GGA-PBEsol predicts that ordered Cs0.5Rb0.5I0.75Br0.25 (Cm) has a bulk modulus B0 of 11 GPa.
LDA predicts that CrIrTe (Cmcm) (applied [010]–[001] shear of +3.6%) has a DOS within ~0.2 eV of EF of 0.409 states/eV per atom.
PET-OMAD-S (machine-learned potential) predicts that ordered Mg1.5Zn0.5GeO4 (R-3m) has a Hill shear modulus of 92.37 GPa, a Young's modulus E in the Hill approximation of 234.8 GPa, an elastic stiffness constant C11 of 303.0 GPa, an elastic stiffness constant C12 of 114.2 GPa, an elastic stiffness constant C13 of 100.9 GPa and an elastic stiffness constant C33 of 301.5 GPa.
HSE06+D3(BJ) predicts that Pt3Se4Te2 (P3m1) (+0.8% strain applied along the [11-20] axis) has a calculated E_gap of 0.00 eV.
HSE gives ordered Ba0.75Ca0.25 (Fm-3m) (same cell size and shape as Ba3Sr) a DOS within ~0.2 eV of EF of 1.556 states/eV per atom.
HSE predicts that LaRu (Pm-3m) has a calculated E_gap of 0.00 eV.
GGA-PBEsol predicts that Ba2AlAu (P3m1) has an average volume per atom of 38.9 A^3/atom.
OFR2 gives CaRh2TlSi (I4mm) (at a pressure of 5 GPa) an average volume per atom of 18.2 A^3/atom.
r²SCAN gives RbHgScF6 (P312) (+2.4% uniaxial strain along [11-20]) an average volume per atom of 19.2 A^3/atom.
GGA-PBEsol predicts that MoPt6Zn (P4/mmm) has a formation energy of -0.35 eV atom⁻¹.
GGA-PBEsol gives Sr2CaTe3 (P-3m1) an electron effective mass of 0.33 m₀.
GGA-PBEsol predicts that CsYS2 (P6_3/mmc) has a lattice parameter a of 4.034 Å, a unit cell dimension c of 15.82 Å, a crystallographic density Dx of 4.259 g/cc and an average distance from each atom to its closest neighbor of 2.914 Å.
HSE predicts that WNi6Zn (P4/mmm) ((001)-plane biaxial strain: +1%) (remark: without LO-TO splitting) has a highest phonon wavenumber at q = 0 (without LO–TO splitting) of 280 cm-1.
LDA gives HgPb3S2Se2 (Pmm2) a lowest q = 0 optical phonon frequency ν_opt (minus sign if imaginary) of 25.79 cm-1.
vdW-DF3-opt2 predicts that MgNa2SnS4 (I-4) (remark: doubtful: it relaxed to a cell whose proportions differ from the given one's by over 8%) has an electron effective mass of 0.34 m₀.
PET-OMat-S (machine-learned potential) gives In3BSbAs3 (Amm2) an average volume per atom of 26.6 A^3/atom.
When SrCO3 (Pnma) is measured, the bulk modulus is 64 GPa (Brillouin scattering). GGA-PBEsol gives SrCO3 (R3m) a bulk modulus B0 of 56 GPa.
Experimentally, V2GaC (P63/mmc) has a density of 6.39 g/cm³ (theoretical density from lattice parameters). r²SCAN predicts that V2GaC (R3m) has a lattice parameter a of 2.899 Å, a unit cell dimension c of 19.38 Å, a crystallographic density Dx of 6.485 g/cc, an average distance from each atom to its closest neighbor of 2.178 Å and a min. NN distance for Ga of 2.688 Å.
GGA-PBEsol predicts that MgTaIr2 (P4/mmm) has an elastic stiffness constant C13 of 136.4 GPa, an elastic stiffness constant C33 of 216.8 GPa, an elastic stiffness constant C44 of 112.7 GPa, a polycrystalline Poisson's ratio ν (Hill average) of 0.286, a longitudinal wave speed cL in a polycrystal of 4.310 km s⁻¹ and a polycrystalline shear wave velocity of 2.360 km s⁻¹.
r²SCAN predicts that Ga2NP (Pmn2_1) has a lowest q = 0 optical phonon frequency ν_opt (minus sign if imaginary) of 77.73 cm-1.
Measurements on unstrained BaTe (Fm-3m) find a volume of 42.62 Å³/atom (diffraction). rev-vdW-DF2 predicts that rock-salt BaTe (Fm-3m) (+3% biaxial strain in the (110) plane) has an average volume per atom of 44.5 A^3/atom.
GGA-PBEsol gives In4GaAsBi4 (R3m) an average volume per atom of 34.7 A^3/atom.
PET-OMAD-S (machine-learned potential) predicts that CaLu2O4 (Cmcm) has a bulk modulus B0 of 118 GPa.
SevenNet-0 (machine-learned potential) predicts that CaAsO2Cl (P21/m) (remark: without LO-TO splitting) has a highest phonon wavenumber at q = 0 (without LO–TO splitting) of 663 cm-1.